First-principles data

Q: What does GGA-PBEsol give for a sheet of Fe2PCl (remark: doubtful: the cell's symmetry or starting geometry may have kept it from a lower structure)?
A: The density of states within about 0.2 eV of the Fermi level is 0.767 states/eV per atom.

Q: What does GGA-PBE give for ordered W0.5Mo0.5O3 in Cmm2 (under uniaxial strain of +1.5% in the [010] direction)?
A: The lattice constant a is 10.80 Å, the lattice constant b is 10.99 Å, the lattice constant c is 3.902 Å, the density is 5.389 g/cm³, the shortest distance from Mo to its first shell of neighbours is 1.745 Å and the mean transverse strain is -0.554 %.

Q: What does GGA-PBEsol give for alpha-quartz GeO2?
A: The formation energy is -1.62 eV/atom.
As measured, it has a formation enthalpy of -550 kJ/mol, or -1.9 eV/atom (298 K, thermochemical tables).

Q: What does GGA-PBEsol give for monoclinic Cr3Te4 (spin-polarized, FM)?
A: The magnetic moment is 1.38 μB/atom.
In the lab, Cr3Te4 (C2/m) shows a saturation moment per atom of 0.857 μB (approximate, printed per Cr atom).

Q: What does GGA-PBE give for ordered Sn0.25Ge0.75O in Cmmm?
A: The density is 5.844 g/cm³, the mean distance to the nearest neighbour is 2.392 Å, the lattice constant a is 6.886 Å, the lattice constant b is 9.693 Å, the lattice constant c is 3.411 Å and the mean distance from the O site to its 6 nearest neighbours is 2.424 Å.

Task: estimate the PBE+D3 result for In2GeSiO7 in Cm (-1% biaxial strain in the (001) plane).
Answer: hole mass (harmonic mean over directions) 1.991 m_e

Q: What does GGA-PBEsol give for Al2PSb in P-4m2?
A: The formation energy is -0.27 eV/atom.

Q: What does PBE+D3(BJ) give for rock-salt SiC in Fm-3m?
A: The density of states within about 0.2 eV of the Fermi level is 0.159 states/eV per atom and the mean Fermi velocity is 4.986 10⁵ m/s.

Q: What does PBE+D3(BJ) give for Cd6S3Se2Te in P4/mmm (pressure: 8 GPa)?
A: The volume is 20.5 Å³/atom.

Task: estimate the r²SCAN result for Mn2CoF9 in P-3m1.
Answer: magnetic moment 0.95 μB/atom

Q: What does optB88-vdW give for C54 TiGe2?
A: The density of states within about 0.2 eV of the Fermi level is 0.359 states/eV per atom.

Q: What does GGA-PBEsol give for Ta5CN4 in R-3m (pressure: 3 GPa)?
A: The change in volume is -0.859 %.

Q: What does GGA-PBEsol give for hexagonal WC (remark: without LO-TO splitting)?
A: The highest zone-center phonon is 620 cm-1.

Q: What does PBE+D3(BJ) give for Cs4BiNbCl12 in R-3m?
A: The formation energy is -1.74 eV/atom.

Task: estimate the PBE+D3(BJ) result for ScVSe2Te2 in P-6m2 (+2% biaxial strain in the (0001) plane).
Answer: strain normal to the (0001) plane -0.820 %

Q: What does PBE+D3(BJ) give for orthorhombic CsPbBr3 in Pnma?
A: The theoretical smallest direct gap is 2.929 eV.

Task: estimate the vdW-DF result for BaPbZr2O6 in Pmm2 (remark: doubtful).
Answer: electron effective mass 0.68 m_e

Q: What does PW91 give for Sr2HfGeO6 in Fm-3m (in the Sr2HfSnO6 lattice)?
A: The theoretical band gap is 2.92 eV.

Task: estimate the GGA-PBE result for W2VN3 in C2/m.
Answer: magnetic moment 0.00 μB/atom

Task: estimate the AM05 result for ε-CoSi.
Answer: bulk modulus 250 GPa
As measured, it has a bulk modulus of 207 GPa.

Task: estimate the DFT-LDA result for CuBiSbCl in P3m1.
Answer: volume 28.5 Å³/atom

Q: What does rSCAN give for RuCo3PtSi10 in Imm2?
A: The theoretical band gap is 0.00 eV.

Q: What does SCAN give for InAlPSb in R3m?
A: The density of states within about 0.2 eV of the Fermi level is 0.038 states/eV per atom.

Q: What does GGA-PBEsol give for MnFe2Pd3Ni6 in Pmm2?
A: The longest distance from Mn to its first shell of neighbours is 2.604 Å.

Q: What does GGA-PBEsol give for In2Ga2N3As in R3m?
A: The density of states within about 0.2 eV of the Fermi level is 0.182 states/eV per atom.

Task: estimate the PBE+D3(BJ) result for ordered Hf0.6Zr0.4S2 in C2/m (under uniaxial strain of +1% in the [010] direction).
Answer: lattice constant a 31.22 Å, lattice constant b 3.650 Å, lattice constant c 5.730 Å, density 5.283 g/cm³, mean distance to the nearest neighbour 2.538 Å and shortest distance from Zr to its first shell of neighbours 2.555 Å

Q: What does SCAN give for Ru3Co in P-6m2 (+2% equibiaxial strain in (0001))?
A: The density of states within about 0.2 eV of the Fermi level is 1.185 states/eV per atom and the mean Fermi velocity is 3.531 10⁵ m/s.

Task: estimate the DFT-LDA result for CaPbO3 in Pm-3m.
Answer: theoretical band gap 0.00 eV

Q: What does PET-OMat-S (machine-learned potential) give for Hf3As4 in I-43d?
A: The bulk modulus is 120 GPa.

Task: estimate the GGA-PBE result for KI in P63/mmc.
Answer: volume 46.5 Å³/atom
In experiments on KI (Fm-3m), the volume is 43.78 Å³/atom (diffraction).

Q: What does PBE+U give for Sr2TiMnO6 in P4/mmm (remark: not the ground state)?
A: The magnetic moment is 0.31 μB/atom.

Task: estimate the GGA-PBEsol result for YSi2TaO8 in I-4m2 ([001]–[110] shear strain: +3%).
Answer: mean distance to the nearest neighbour 1.719 Å, shortest distance from Si to its first shell of neighbours 1.625 Å and longest distance from Si to its first shell of neighbours 1.647 Å